Computed values

hafnium germanate [I-4m2, tetragonal] / WC / lowest optical phonon at the zone centre (negative if imaginary): 138.4 cm⁻¹
Ta2W3C2N3 [P3m1], +1% biaxial strain in the (0001) plane / DFT-PBEsol / volume: 11 Å³ per atom
NaCd2 [Fd-3m, cubic] / vdW-DF-cx (remark: doubtful) / density of states within about 0.2 eV of the Fermi level: 0.330 states/eV per atom
sulfur [R-3, rhombohedral] / r2SCAN+D3(BJ) / lattice constant a: 10.72 Å / lattice constant c: 4.180 Å / density: 2.304 g/cm³ / mean distance to the nearest neighbour: 2.060 Å / shortest distance from S to another atom: 2.060 Å [observed: a = 10.818, c = 4.28 Å (rhombohedral S6, hexagonal axes), density 2.14 g/cm³ (epsilon rhombohedral (S6 rings))]
Au2Cu [P-3m1, trigonal] / AM05 / theoretical band gap: 0.0 eV
YBiCr2O6 [R3], +1.2% biaxial strain in the (0001) plane / DFT-PBE / lattice constant a: 5.593 Å / lattice constant c: 14.12 Å / density: 6.483 g/cm³ / mean distance to the nearest neighbour: 2.089 Å / shortest distance from Cr to its first shell of neighbours: 2.031 Å / longest distance from Cr to its first shell of neighbours: 2.106 Å
MnFe2NiGe2 [P3m1] / r2SCAN+rVV10 / net magnetic moment: 1.3 μB per atom
InGaAlP3 [P3m1] / SevenNet-l3i5 (machine-learned potential) / volume: 23 Å³ per atom
AgCdVO4 [Pnma, orthorhombic] / PBE+U / lattice constant a: 10.06 Å / lattice constant b: 7.072 Å / lattice constant c: 5.536 Å [observed: a = 9.786, b = 6.994, c = 5.439 Å (diffraction, on the paper's own axes)]
GePb9 [R3m, rhombohedral] / DFT (LDA) / theoretical band gap: 0.0 eV
LiSnC3 [P4mm, tetragonal], with the lattice vectors of LiSnO3 / DFT-PBEsol / density of states within about 0.2 eV of the Fermi level: 0.318 states/eV per atom
beta-silicon nitride, under 6 GPa pressure / DFT-PBE / mean electron effective mass: 0.50 electron masses [observed: Si3N4 (amorphous): electron mass 0.5 m_e (film, approximate value)]